Simulation summary

## C2H3AgClN (space group P2_1/m, monoclinic), at 6 gigapascals
DD-RSH-CAM results
theoretical lowest direct band-gap energy E_dir: 5.314 eV

## ordered SrTe0.25Se0.75 (space group R-3m, rhombohedral)
HSE results
theoretical lowest direct band-gap energy E_dir: 3.171 eV

## Al3As2Sb (space group I-4m2, tetragonal), -4.5% (001) biaxial strain, out-of-plane dimension fixed
DD-r²SCANH results
theoretical lowest direct band-gap energy E_dir: 2.092 eV

## PbHg3TeSe3 (space group Cm, monoclinic), cell parameters taken from CdHg3TeSe3
GW (G₀W₀@r²SCAN) results
theoretical lowest direct band-gap energy E_dir: 1.649 eV

## CsAgO2 (space group C2/c)
r²SCANh results
theoretical lowest direct band-gap energy E_dir: 2.642 eV

## LaCuSnS3 (space group P21/m), on the lattice of YCuSnS3
SG4 results
theoretical lowest direct band-gap energy E_dir: 1.310 eV

## K3LuBr6 (space group C2/m, monoclinic), cell parameters taken from K3LaBr6
r²SCAN results
remark: doubtful: two programs disagree under PBEsol
theoretical lowest direct band-gap energy E_dir: 4.915 eV

## ZnIn2TiO6 (space group R3, rhombohedral), -1.5% [0001] uniaxial strain
r²SCANh results
theoretical lowest direct band-gap energy E_dir: 4.029 eV

## palmierite-type Ba3Nb2O8 (space group R-3m, rhombohedral), biaxial ε_∥ = -0.8%, (0001) plane
GLLB-SC results
theoretical lowest direct band-gap energy E_dir: 7.946 eV

## Cd2Zn2S3Te (space group R3m)
HISS+SOC results
theoretical lowest direct band-gap energy E_dir: 0.519 eV
directional harmonic mean hole mass ⟨1/m_h*⟩⁻¹: 0.271 m_0

## ilmenite-type MgGeO3 (space group R-3, rhombohedral), -3% [0001] uniaxial strain
r²SCAN results
theoretical lowest direct band-gap energy E_dir: 4.854 eV
lab value: unstrained MgGeO3 (Pbca): optical gap = 5.68 eV (polycrystal, 295 K, diffuse reflectance)

## ordered CuIn0.5Al0.5Te2 (space group I-4, tetragonal)
OFR2 results
theoretical lowest direct band-gap energy E_dir: 0.697 eV